Q: What does r²SCAN give for SnO2 (stannic oxide) (space group No. 180)?
A: The volume is 22.7 Å³/atom.
As measured, SnO2 (P42/mnm) has a volume of 11.91 Å³/atom (diffraction).

Q: What does HSE06@PBE give for KNO3 phase IV (space group Pnma) (+1% biaxial strain in the (001) plane)?
A: The theoretical band gap is 5.01 eV.

Task: estimate the PBE+D3(BJ) result for MgGeN2 (magnesium germanium nitride) (space group No. 156) (+2% biaxial strain in the (0001) plane).
Answer: energy relative to the unstrained cell 8.841 meV/atom and mean in-plane stress, positive in tension 5.566 GPa

Q: What does LDA give for Mg5 Se6 Te2 Zn3 (space group No. 1) (P1 order with 58% unlike pairs)?
A: The energy of formation is -0.92 eV/atom.

Task: estimate the LDA result for cubic perovskite PTO (started as Pm-3m) (remark: doubtful: it includes the strain energy of another functional's geometry).
Answer: energy relative to the P4mm structure -9.86 meV/atom

Task: estimate the PBEsol+D3(BJ) result for Ga1 In1 P1 Sb1 (space group No. 25) (+2.4% biaxial strain in the (100) plane).
Answer: lowest optical phonon at the zone centre (negative if imaginary) 50.65 cm⁻¹

Q: What does r²SCAN+D3(BJ)-ATM give for γ-indium monoselenide?
A: The elastic constant C33 is 28.36 GPa, the elastic constant C44 is 8.59 GPa and the Poisson's ratio (Hill average) is 0.262.
As measured, it has a C33 of 36 GPa.

Task: estimate the GGA-PBE result for titania (anatase) (-2.4% biaxial strain in the (001) plane).
Answer: energy relative to the unstrained cell 11.00 meV/atom and mean in-plane stress, positive in tension -6.098 GPa

Task: estimate the GGA-PBE result for fluorite-type PtIn2.
Answer: bulk modulus 90 GPa

Task: estimate the GLLB-SC result for S1 Se2 Te1 Zn4 (space group No. 25) (+2% uniaxial strain along [100]).
Answer: hole mass (harmonic mean over directions) 0.295 m_e

Task: estimate the PET-OMat-S (machine-learned potential) result for Ge2 La1 Ni2 (space group No. 139) (+1% uniaxial strain along [001]).
Answer: volume 17.6 Å³/atom

Q: What does PET-OMAD-S (machine-learned potential) give for NbP (niobium phosphide) (space group No. 187) (-1.5% biaxial strain in the (10-10) plane) (remark: without LO-TO splitting)?
A: The top optical phonon is 375 cm-1.
Experiment gives unstrained NbP (I41md) a highest zone-centre phonon of 391 cm⁻¹ (single crystal, Raman at room temperature).

Q: What does GGA-PBEsol give for Ga2 Pd2 Sc1 Ta1 (space group No. 26)?
A: The density of states within about 0.4 eV of the Fermi level is 0.678 states/eV per atom.

Q: What does BLYP+D3(BJ) give for S3 Se1 Sn2 (space group No. 8) (+1.2% biaxial strain in the (100) plane)?
A: The theoretical band gap is 0.67 eV.

Q: What does PET-OMAD-S (machine-learned potential) give for Ga1 N3 Sc2 (space group No. 164) (-0.5% biaxial strain in the (0001) plane)?
A: The volume is 10.5 Å³/atom.

Q: What does r²SCAN give for rock-salt rubidium hydride (remark: without LO-TO splitting)?
A: The top optical phonon is 442 cm-1.